We ran r2SCAN meta-GGA on Ti4WBi2 [I4/mcm] and found that its bulk elastic modulus is 77 GPa.
When Ge3Se2S [P3m1] is calculated with r2SCAN+rVV10, the magnetic moment per atom is 0.00 μB per atom.
When Ba3ZrNb2O9 [P63/mmc] is calculated with HSE06 hybrid DFT, the theoretical VBM–CBM gap is 1.35 eV.
When LiFe2F6 [P42nm] is calculated with r2SCAN+U, the ρ is 3.82 g cm⁻³ and the energy above the convex hull of competing phases is -6 meV per atom.
We ran r2SCAN meta-GGA on the (10-1) surface of W4MoO12 [C2/m] and found that its work function Φ is 5.15 eV.
When Sm [Fm-3m] is calculated with the Hubbard-I limit (on PBEsol, with multiplets scaled to measurement), the unoccupied 4f state energy measured from the Fermi energy is 0.67 eV and the mean lanthanide oxidation state in the Hubbard-I limit is 3.
When Hf3ZrN [Cm] is calculated with r2SCAN meta-GGA, the bulk elastic modulus is 137 GPa.
We ran r2SCAN+rVV10 on sulvanite (Cu3VS4) and found that its theoretical VBM–CBM gap is 1.19 eV. Experiment gives it a band gap of 1.3 eV (infrared absorption edge).
When the CuGe2P3(010) surface [Cc] is calculated with r2SCAN meta-GGA, the work function Φ is 4.89 eV.
When Pb2TiO(SeO3)2ClF [P21] is calculated with r2SCAN+rVV10, the bulk elastic modulus is 53 GPa.
We ran r2SCAN meta-GGA on Sb3O4F [P21/c] and found that its ρ is 5.36 g cm⁻³, its energy above the convex hull of competing phases is -6 meV per atom and its cohesive energy of the solid is 4.09 eV/atom.
We ran r2SCAN+rVV10 on the β-Be(OH)2(001) surface and found that its surface energy per unit area is 0.89 J m-2.
When Rb2SnTe5 [I4/mcm] is calculated with r2SCAN+rVV10, the G is 12 GPa and the Young modulus is 30 GPa.
We ran r2SCAN+rVV10 on CuAlSnSe4 [I-4] and found that its bulk elastic modulus is 42 GPa.
When rock-salt NaH is calculated with r2SCAN meta-GGA, the formation energy from the elements is -0.29 eV/atom. In the lab, it shows a formation enthalpy of -56.3 kJ/mol, or -0.292 eV/atom (rock-salt, 298 K).
When SrCaSn [Pnma] is calculated with HSE06 hybrid DFT, the theoretical VBM–CBM gap is 0.68 eV.